{"compound": "ordered AlP0.5As0.5", "space_group": "P3m1", "system": "-1.2% biaxial strain in the (0001) plane", "method": "r2SCANh", "calculated band gap [eV]": 2.51}
{"compound": "NaNCO", "space_group": "R3m", "system": "at 2.5 GPa", "method": "GGA-PBEsol", "lowest zone-center optical phonon frequency (negative if imaginary) [cm-1]": 140.0}
{"compound": "B2NP", "space_group": "P-4m2", "system": "at 6 GPa", "method": "r²SCAN", "remark": "without LO-TO splitting", "highest phonon wavenumber at q = 0 (without LO–TO splitting) [cm-1]": 1010}
{"compound": "SnHgAg2S2Te2", "space_group": "Fmm2", "method": "HSE12+SOC", "calculated band gap [eV]": 0.56}
{"compound": "Ti2TaNb3", "space_group": "Cmmm", "method": "PET-OMAD-S (machine-learned potential)", "bulk modulus B [GPa]": 129}
{"compound": "ordered In0.4Sc0.6N", "space_group": "C2/m", "method": "PET-MAD-S 1.6 (machine-learned potential)", "bulk modulus B [GPa]": 191}
{"compound": "Mg3Te2S", "space_group": "Cc", "method": "TASK", "calculated E_g^dir [eV]": 4.194}
{"compound": "In2Si2O7", "space_group": "C2/m", "method": "GGA-PBEsol", "calculated band gap [eV]": 2.93}
{"compound": "ordered Sn1.5Si1.5C", "space_group": "P3m1", "method": "WC", "enthalpy of formation [eV atom⁻¹]": 0.20}
{"compound": "Mo2NbHfC4", "space_group": "Cmmm", "method": "HSE03", "calculated band gap [eV]": 0.00}
{"compound": "LuGe2TaO8", "space_group": "I-4", "method": "r²SCAN", "remark": "doubtful", "directionally averaged hole effective mass (harmonic mean) [mₑ]": 1.554}
{"compound": "Ti3HfCN3", "space_group": "Pm-3m", "system": "on the lattice of HfZr3CN3", "method": "BEEF-vdW", "density of states within about 0.2 eV of the Fermi energy [states/eV per atom]": 0.485}
{"compound": "Ca2SrTe3", "space_group": "P-3m1", "method": "DFT-LDA", "remark": "without LO-TO splitting", "highest phonon wavenumber at q = 0 (without LO–TO splitting) [cm-1]": 222}
{"compound": "Rh2SrSb2", "space_group": "P3221", "method": "GGA-PBEsol", "lowest zone-center optical phonon frequency (negative if imaginary) [cm-1]": 41.02}
{"compound": "ordered CsCuTe0.75Se0.25", "space_group": "Cm", "system": "-1.5% uniaxial strain along [100]", "method": "HSE", "calculated E_g^dir [eV]": 2.584}
{"compound": "ordered SrZn1.5Cd0.5O3", "space_group": "C2", "system": "on the lattice of Ba2Zn3CdO6", "method": "GGA-PBEsol", "lowest zone-center optical phonon frequency (negative if imaginary) [cm-1]": -83.11}
{"compound": "AuAgZn8", "space_group": "P2/m", "method": "r²SCAN", "V/N [Å³ per atom]": 15.0}
{"compound": "WTiCAs", "space_group": "P-6m2", "method": "r²SCAN", "ab-plane electron-phonon resistivity at 300 K [micro-ohm cm]": 64.63, "phonon-limited resistivity along the c axis at 300 K [micro-ohm cm]": 48.15, "electron-phonon coupling parameter": 0.872, "conduction-electron mean free path at 300 K [nm]": 2.834}
{"compound": "SiH3Br", "space_group": "Cmc21", "system": "at 2 GPa", "method": "HSE06+D3", "first-shell Br bond distance (max.) [Å]": 2.240, "volumetric strain [%]": -17.93}
{"compound": "Ga2RhRu", "space_group": "P4/mmm", "method": "PET-OMat-S (machine-learned potential)", "VRH shear modulus G [GPa]": 83.65, "Hill-averaged Young's modulus [GPa]": 218.7, "C11 [GPa]": 298.2, "C12 [GPa]": 136.8, "C13 [GPa]": 133.2, "C33 [GPa]": 301.2}
{"compound": "MoNbTi3Ge3", "space_group": "P4mm", "method": "HSE", "V/N [Å³ per atom]": 16.1}
{"compound": "Sn2VTiO8", "space_group": "Immm", "method": "rVV10+U", "net spin moment [μB/atom]": 0.08}
{"compound": "HfGeO4", "space_group": "Cmmm", "method": "PET-OMAD-S (machine-learned potential)", "V/N [Å³ per atom]": 10.9, "expt.": "HfGeO4 (I41/a): volume 10.34 Å³/atom (diffraction)"}
{"compound": "ordered Hf0.2Ti0.8S2", "space_group": "C2/m", "system": "-1.6% biaxial strain in the (001) plane", "method": "r2SCAN+rVV10", "lattice parameter a [Å]": 20.99, "cell length b [Å]": 3.408, "cell parameter along the c axis [Å]": 8.454, "density [g cm⁻³]": 3.901, "average distance from each atom to its closest neighbor [Å]": 2.424, "shortest S nearest-neighbour distance [Å]": 2.405}
{"compound": "NiAg2W", "space_group": "P4/mmm", "method": "SOGGA", "density of states within about 0.2 eV of the Fermi energy [states/eV per atom]": 1.302, "average electron speed at the Fermi level [10⁵ m/s]": 2.647}
{"compound": "Sn3Si5GeC3", "space_group": "Cm", "method": "PET-OMAD-S (machine-learned potential)", "V/N [Å³ per atom]": 18.0}
{"compound": "Sc6As2PSe3", "space_group": "C2/m", "system": "+1.2% uniaxial strain along [100]", "method": "GGA-PBEsol", "V/N [Å³ per atom]": 19.5}
{"compound": "IrKSe2", "space_group": "P-3m1", "method": "SevenNet-l3i5 (machine-learned potential)", "enthalpy of formation [eV atom⁻¹]": -0.59}
{"compound": "Al2NP", "space_group": "Pmn21", "system": "+2% biaxial strain in the (001) plane, other dimensions held", "method": "r²SCAN", "average distance from each atom to its closest neighbor [Å]": 2.040, "shortest N nearest-neighbour distance [Å]": 1.938, "first-shell N bond distance (max.) [Å]": 2.058}
{"compound": "CuY2Te", "space_group": "R3m", "system": "on the lattice of Y2PdTe", "method": "DFT-LDA", "density of states within about 0.2 eV of the Fermi energy [states/eV per atom]": 0.837, "average electron speed at the Fermi level [10⁵ m/s]": 2.732}
{"compound": "Bi2Se2Te", "space_group": "Immm", "method": "DFT-LDA", "calculated band gap [eV]": 0.00, "expt.": "Bi2Se2Te (alloy, R-3m): band gap 0.25 eV (ARPES at 10-80 K)"}
{"compound": "Al2InPAs2", "space_group": "Immm", "method": "r²SCAN", "remark": "without LO-TO splitting", "highest phonon wavenumber at q = 0 (without LO–TO splitting) [cm-1]": 280}